Calculated properties

Ag2 Mo3 O16 Te3 in C2 by DD-RSH-CAM+SOC => computed bandgap 4.3 eV [observed: band gap = 2.85 eV]
AlN (aluminium nitride) in Fm-3m, -3% biaxial strain parallel to (110), zero out-of-plane strain by QSGW => computed bandgap 6.9 eV [observed: unstrained AlN (2H, P63mc): band gap = 6.2 eV (direct)]
Ca1 Ni2 Zr2 in I4/mmm, keeping the CaZr2Ir2 lattice by r²SCAN => computed bandgap 0.0 eV
2H-tungsten(IV) selenide, -1% strain applied along the [11-20] axis by GFN1-xTB (tight binding) => computed bandgap 1.3 eV [observed: unstrained WSe2 (layer-type, P63/mmc): band gap = 1.2 eV]
Al1 Pd1 Rh1 Zn1 in P4mm by MS2 => computed bandgap 0.0 eV
ZrPt2S2Se4 in P3m1 by LDA => computed bandgap 0.0 eV
Au4 Sn1 Y1 in P6/mmm by TASK => computed bandgap 0.0 eV
C4 Ta1 Ti1 V2 in R3m by HSE06 => computed bandgap 0.0 eV
Ag2 Mg1 Sn1 Te4 in I-4, -1.2% strain applied along the [100] axis by HSE06 => computed bandgap 1.1 eV
gamma-TeO2 in P212121 by DD-PBE0 => computed bandgap 4.7 eV [observed: TeO2 (α, P41212): optical gap = 3.75 eV]
Ac1 Ag2 B1 S1 Se3 in P1 by DD-PBE0 => computed bandgap 1.0 eV
C2 Ta1 Zr2 in C2/c by HSE06 => computed bandgap 0.0 eV
wurtzite gallium mononitride by HSE06 => computed bandgap 3.2 eV [observed: band gap = 3.4 eV (wurtzite, at Γ)]
La1 O1 Se2 Tl1 in Aem2, keeping the LaInOSe2 lattice by r²SCAN => computed bandgap 0.7 eV
S1 Se1 Si1 in C2/m, (001) in-plane biaxial strain of -1.5% by DD-r2SCANH => computed bandgap 4.3 eV
C1 Si1 Ti2 in R3m by PBEsol => computed bandgap 0.0 eV
ordered In0.25Al0.75P in Pmm2 by PBEsol => computed bandgap 1.4 eV
Be1 Ga1 Nb1 Os1 in F-43m by CAM-B3LYP => computed bandgap 3.0 eV
Ag4 Cs1 K1 Rb2 Te4 in I4mm by evGW@r2SCAN => computed bandgap 2.0 eV
ordered Si0.5Sn0.5 in P6_3mc, -1.5% biaxial strain parallel to (0001), zero out-of-plane strain by DSH => computed bandgap 0.9 eV
Cs2 Ga1 Sc1 Te4 in C2 by HSE06 => computed bandgap 2.7 eV
ordered Cd0.4Zn0.6Te in I-4m2, keeping the Mg2Zn3Te5 lattice by HSE06 => computed bandgap 1.9 eV [observed: Cd0.4Zn0.6Te (alloy, zincblende, F-43m): optical gap = 1.7 eV (film, direct, thermally evaporated, annealed at 400 C in Ar, UV-VIS-NIR spectroscopy)]
rutile germanium(IV) oxide in P4_2/mnm, -1% strain applied along the [110] axis by r2SCAN+D3(BJ) => computed bandgap 2.7 eV [observed: unstrained GeO2 (rutile, P42/mnm): band gap = 4.68 eV]
O5 S1 Se1 Tl2 in P1 by DD-r2SCANH => computed bandgap 5.5 eV
Al2 Pd1 Pt3 Zr2 in P3m1, keeping the Zr2PdNi3Al2 lattice by HSE06 => computed bandgap 0.0 eV
AlInGa4P2As4 in C222 by MS2 => computed bandgap 1.3 eV
Ga2 Ta1 V1 in Pm by PBEsol+DMFT => computed bandgap 0.0 eV
C1 Lu2 Zn1 in P6_3/mmc by HSE06 (remark: doubtful: it relaxed to a cell whose proportions differ from the given one's by over 8%) => computed bandgap 0.0 eV
Ga2Al3As5 in Cm, -2.4% uniaxial strain along [100], other dimensions held by HSE06 => computed bandgap 1.9 eV
ordered Ge0.5Si2.5N4 in F-43m, P = 6 GPa by rSCAN => computed bandgap 4.2 eV
Cr1 Lu1 O1 Y2 in P4/mmm, P = 15 GPa by TASK => computed bandgap 0.0 eV
Cr2MoFe6Si3 in Immm by optPBE-vdW => computed bandgap 0.0 eV